{"compound": "Au₅GaP", "space_group": "P4/mmm", "method": "MACE-MPA-0 (machine-learned potential)", "Voigt–Reuss–Hill shear modulus [GPa]": 7.06, "Young's modulus (Voigt–Reuss–Hill average) [GPa]": 20.66, "elastic constant C11 [GPa]": 106.7, "elastic constant C12 [GPa]": 82.77, "elastic constant C13 [GPa]": 85.64, "elastic constant C33 [GPa]": 110.7}
{"compound": "Li₂ThAs₂", "space_group": "P-3m1", "method": "DFT-HSE06", "B0 [GPa]": 56}
{"compound": "SrZrSe3", "space_group": "Pnma", "method": "HSE12s", "computed bandgap energy [eV]": 0.87}
{"compound": "NbAu₄", "space_group": "I4/mmm", "method": "SevenNet-l3i5 (machine-learned potential)", "formation energy [eV per atom]": -0.07}
{"compound": "Ni5GaP", "space_group": "P4/mmm", "method": "OFR2", "volume per atom [Å^3/atom]": 11.2}
{"compound": "CeCu₂Al₃", "space_group": "P6/mmm", "method": "DFT (LDA)", "formation energy [eV per atom]": -0.39}
{"compound": "Pt₄NiAl₂Ru₃", "space_group": "Amm2", "system": "constrained to the Pt₄NiAl₂Co₃ lattice", "method": "DFT-r2SCAN", "density of states N(E) averaged over approximately EF ± 0.2 eV [states/eV per atom]": 0.932}
{"compound": "Ba₂SiO₄ (barium orthosilicate)", "space_group": "P2₁/m", "system": "(100) biaxial strain, ε∥ = -3.6%, ε⊥ = 0", "method": "DFT-PBEsol", "average in-plane normal stress (+ tensile, − compressive) [GPa]": -5.660}
{"compound": "Cr₂Ru", "space_group": "P-3m1", "method": "MACE-MPA-0 (machine-learned potential)", "elastic constant C44 [GPa]": 77.85, "Poisson's ratio (Hill)": 0.314, "polycrystalline longitudinal sound velocity [km/s]": 5.945, "vt (polycrystal) [km/s]": 3.099, "θD from elastic constants [K]": 441.9}
{"compound": "Ga₄P₃As", "space_group": "I-42m", "method": "DFT-HSE06", "strong-absorption edge at α = 10 × 10⁴ cm⁻¹ [eV]": 3.244, "R(589 nm) [%]": 27.70, "refractive index at a wavelength of 589 nm": 3.222, "optical extinction coefficient at a wavelength of 589 nm": 0.001, "refractive index at a wavelength of 193 nm": 2.043, "optical extinction coefficient at a wavelength of 193 nm": 2.849}
{"compound": "Na₃MoO₄", "space_group": "I-42m", "method": "DFT-r2SCAN", "crystal density [g/cm3]": 3.240, "average nearest-neighbor distance [angstrom]": 2.013, "cell parameter a [angstrom]": 5.502, "c [angstrom]": 7.753, "average Mo-site bond length (4 nearest neighbors) [angstrom]": 1.836}
{"compound": "CoPt₃Mn₄", "space_group": "C2/m", "method": "DFT-r2SCAN", "remark": "not the ground state", "volume per atom [Å^3/atom]": 14.6}
{"compound": "MoCo3Si4", "space_group": "R3", "method": "DFT-r2SCAN", "cell parameter a [angstrom]": 6.377, "c [angstrom]": 8.017, "crystal density [g/cm3]": 6.795, "average nearest-neighbor distance [angstrom]": 2.311, "d_min(Mo–first shell) [angstrom]": 2.416, "d_max from Mo to its first coordination shell [angstrom]": 2.819}
{"compound": "In5AlP4Sb2", "space_group": "P3m1", "system": "on the lattice of In5AlAs4Sb2", "method": "DFT-PBEsol", "Voigt–Reuss–Hill shear modulus [GPa]": 26.35, "Young's modulus (Voigt–Reuss–Hill average) [GPa]": 65.18, "elastic constant C11 [GPa]": 78.65, "elastic constant C12 [GPa]": 23.58, "elastic constant C13 [GPa]": 18.84, "elastic constant C33 [GPa]": 91.92}
{"compound": "Ni9ZnBi2", "space_group": "P4/mmm", "method": "MS0", "magnetic moment [Bohr magnetons per atom]": 0.33}
{"compound": "CaNiF₆", "space_group": "R-3", "system": "under biaxial strain of +2.4% in the (11-20) plane", "method": "DFT-r2SCAN", "strong-absorption edge at α = 10 × 10⁴ cm⁻¹ [eV]": 2.874, "R(589 nm) [%]": 12.06, "refractive index at a wavelength of 589 nm": 2.064, "optical extinction coefficient at a wavelength of 589 nm": 0.002, "refractive index at a wavelength of 193 nm": 0.036, "optical extinction coefficient at a wavelength of 193 nm": 0.310}
{"compound": "Zr₃Ni₄Sb₂As₂", "space_group": "I-42m", "method": "DFT-PBEsol", "volume per atom [Å^3/atom]": 18.4}
{"compound": "Zr₂MnPt₉", "space_group": "P4/mmm", "method": "DFT-PBEsol", "magnetic moment [Bohr magnetons per atom]": 0.37}
{"compound": "NbNi8", "space_group": "I4/mmm", "system": "-0.75% biaxial strain in the (100) plane", "method": "DFT-PBEsol", "volume per atom [Å^3/atom]": 10.9}
{"compound": "Ru2Ni9As", "space_group": "P4/mmm", "method": "PET-OMat-S (machine-learned potential)", "volume per atom [Å^3/atom]": 11.6}
{"compound": "Mn₃TeO₆ (manganese orthotellurate)", "space_group": "R-3", "measured": "band gap = 2.6 eV (powder, UV-vis diffuse reflectance)", "method": "HSEsol", "computed bandgap energy [eV]": 1.93}
{"compound": "TiCu₄", "space_group": "I4/m", "system": "(001) biaxial strain, ε∥ = +4.5%, ε⊥ = 0", "method": "DFT-r2SCAN", "remark": "doubtful", "strain energy per atom [meV per atom]": 42.75}
{"compound": "carbon dioxide-III", "system": "at a pressure of 6 GPa", "method": "r²SCAN+D3(BJ)", "average electron effective mass [mₑ]": 1.15}
{"compound": "RuSn₂", "space_group": "Fm-3m", "method": "DFT-r2SCAN", "elastic constant C44 [GPa]": 26.36, "Poisson's ratio (Hill)": 0.390, "polycrystalline longitudinal sound velocity [km/s]": 4.182, "vt (polycrystal) [km/s]": 1.778, "θD from elastic constants [K]": 216.1}